First-principles data

When hexagonal ZnPbSSe (P-6m2, no. 187) is calculated with rev-vdW-DF2, the V/N is 29.2 Å³ per atom.
We ran PET-OMat-S (machine-learned potential) on monoclinic AlSc₅N₆ (C2/m, no. 12) and found that its V/N is 11.1 Å³ per atom.
When monoclinic IrMoTi₂Si₄ (Pm, no. 6) ((001)-plane biaxial strain: -1.5%) is calculated with GGA-PBE, the V/N is 14.3 Å³ per atom.
We ran GGA-PBEsol on Mg2InPO2 (I4/mmm) and found that its V/N is 14.4 Å³ per atom.
In the lab, unstrained PdAg2P2O7 (C2/c) shows a volume of 13.71 Å³/atom (293 K, diffraction). We ran DFT-LDA on monoclinic PdAg₂P₂O₇ (C2/c, no. 15) ((010)-plane biaxial strain: +1%) and found that its V/N is 13.0 Å³ per atom.
When CuCoSe2 (P3m1) is calculated with PET-OMat-S (machine-learned potential) (remark: not the ground state), the V/N is 20.1 Å³ per atom.
We ran r²SCAN on trigonal GaInSc₂Se₆ (P-3m1, no. 164) and found that its V/N is 26.1 Å³ per atom.
When rhombohedral RuTiO₃ (R3c, no. 161) is calculated with PW91, the V/N is 10.4 Å³ per atom.
Experiment gives unstrained Ge2N2O (Cmc21) a volume of 13.68 Å³/atom (diffraction). When Ge2N2O (Cmc21) (+1% biaxial strain in the (100) plane) is calculated with GGA-PBE, the V/N is 14.5 Å³ per atom.
As measured, Nb2O5 (C2/c) has a volume of 11.91 Å³/atom (diffraction). When B-niobium pentoxide is calculated with GGA-PBEsol, the V/N is 12.0 Å³ per atom.
We ran PET-OMat-S (machine-learned potential) on GeSi3O8 (C2) and found that its V/N is 15.3 Å³ per atom.
In experiments on Ba (Im-3m), the volume is 63.44 Å³/atom (300 K, diffraction). We ran PET-OMAD-S (machine-learned potential) on cubic barium (Im-3m, no. 229) and found that its V/N is 58.3 Å³ per atom.
When AlBO3 (R-3c) is measured, the volume is 7.91 Å³/atom (diffraction). When calcite-type aluminum orthoborate is calculated with GGA-PBEsol, the V/N is 7.9 Å³ per atom.
When tetragonal As₂S₂Te (I4₁md, no. 109) is calculated with DFT-LDA (remark: doubtful: it relaxed to a cell whose proportions differ from the given one's by over 8%), the V/N is 23.4 Å³ per atom.
When trigonal Al₂InP₃ (P3m1, no. 156) is calculated with GGA-PBEsol, the V/N is 22.0 Å³ per atom.
We ran r²SCAN on cubic TiGe (F-43m, no. 216) and found that its V/N is 24.7 Å³ per atom.